formula & space group & method & result & experimental value \\
\hline
cubic Rb & Im-3m & PET-OMAD-S (machine-learned potential) & volume per atom 84.5 Å3/atom & volume = 88.23 Å³/atom (77 K, diffraction) \\
CaCd2ZnO4 & Pm & DFT-LDA & volume per atom 14.7 Å3/atom & - \\
orthorhombic HfTiW2Si4 & Pmm2 & PET-OMat-S (machine-learned potential) & volume per atom 15.7 Å3/atom & - \\
cubic MgIn2S4 & Fd-3m & WC & lowest q = 0 optical phonon frequency ν_opt (minus sign if imaginary) 46.70 cm⁻¹ & - \\